Simulation summary

At the EAM (force field) level, tetragonal Cu4Ni [I4/m] ((001)-plane biaxial strain: -1.2%) shows a volume of 11.7 Å³ per atom. Experiment gives unstrained CuSn (P63/mmc) a volume of 19.33 Å³/atom (diffraction). At the DFT-HSE06 level, NiAs-type CuSn [P63/mmc] ((0001)-plane biaxial strain: -1%) shows a volume of 18.6 Å³ per atom. According to LDA+SOC, trigonal AlGaNAs [P3m1] has a volume of 16.1 Å³ per atom. At the DFT-PBEsol level, Ir3Rh [Pm-3m] shows a volume of 13.9 Å³ per atom. At the vdW-DF2 level, orthorhombic PdKRbBr4 [Pmmm] (external pressure of 1.5 GPa) shows a volume of 33.4 Å³ per atom. At the BEEF-vdW level, orthorhombic IrCoTi2Zr2Si4 [C222] shows a volume of 15.8 Å³ per atom. At the DFT (LDA) level, Ca3STe2 [I4/mmm] shows a volume of 27.5 Å³ per atom. At the optPBE-vdW level, tetragonal PdLaGeC [P4/nmm] shows a volume of 18.8 Å³ per atom. According to rev-vdW-DF2, cubic GaCuPdIr [F-43m] has a volume of 13.8 Å³ per atom. At the BEEF-vdW level, chalcopyrite copper gallium telluride shows a volume of 29.0 Å³ per atom. According to DFT-r2SCAN, orthorhombic Al5PAs3Sb [Imm2] has a volume of 23.6 Å³ per atom. According to DFT-PBEsol, rhombohedral SnZnPb2Te4 [R3m] has a volume of 30.0 Å³ per atom. At the DFT-PBEsol level, trigonal AlNbZrC [P-3m1] shows a volume of 15.6 Å³ per atom. At the SevenNet-0 (machine-learned potential) level, tetragonal RbCsBr2F2 [I4mm] shows a volume of 30.7 Å³ per atom. Measurements on VF5 (Pnma) at ambient pressure find a volume of 14.16 Å³/atom (diffraction). According to HSE06+D3(BJ), monoclinic vanadium pentafluoride (VF5) [Cc] (external pressure of 0.5 GPa) has a volume of 14.3 Å³ per atom. Experiment gives unstrained TlAgSe (Pnma) a volume of 25.11 Å³/atom (diffraction). According to DFT-HSE06, orthorhombic TlAgSe [Pnma] ((010)-plane biaxial strain: -1.6%) has a volume of 24.7 Å³ per atom. At the SCAN level, tetragonal lithium auride (LiAu) [P4/nmm] (superlattice, 4/4 stacking) shows a volume of 17.6 Å³ per atom. At the DFT-r2SCAN level, tetragonal Cu3V [I4/mmm] shows a volume of 11.9 Å³ per atom. According to rigid-ion Morse (force field), orthorhombic SrBa2O3 [Immm] has a volume of 19.5 Å³ per atom. At the PET-OMAD-S (machine-learned potential) level, tetragonal Ag2ScSr [P4/mmm] shows a volume of 23.3 Å³ per atom. According to PET-OMat-S (machine-learned potential), hexagonal IrTaGe [P-62m] has a volume of 15.8 Å³ per atom. At the WC level, MgAgAs-type PtTiGe shows a volume of 17.4 Å³ per atom. At the DFT-r2SCAN level, RhNiCuAl3 [P4mm] shows a volume of 12.6 Å³ per atom. At the BEEF-vdW level, trigonal Mo2STe3 [P-3m1] ((0001)-plane biaxial strain: -2%) shows a volume of 24.1 Å³ per atom. At the SOGGA11 level, V3Zn6Al2Ga [C2/m] (-1.5% biaxial strain in the (001) plane) shows a volume of 14.6 Å³ per atom. At the PET-OMat-S (machine-learned potential) level, AuIn3As2Te2 [P-4m2] shows a volume of 32.0 Å³ per atom. At the SOGGA level, rhombohedral GaIn3YN5 [R3m] shows a volume of 15.0 Å³ per atom. At the DFT-r2SCAN level, orthorhombic AlBNP [Pmc21] ((001)-plane biaxial strain: +2%) shows a volume of 11.9 Å³ per atom. At the PET-OMat-S (machine-learned potential) level, CsRb2MgBr5 [Immm] shows a volume of 38.9 Å³ per atom. According to r2SCAN+D3(BJ), ZrTiPt2Si2 [P-4m2] has a volume of 17.7 Å³ per atom. At the DFT (LDA) level, trigonal TaNbS3Te [P3m1] shows a volume of 19.9 Å³ per atom. According to rev-vdW-DF2, cubic SnAgLa2 [Fm-3m] has a volume of 29.7 Å³ per atom.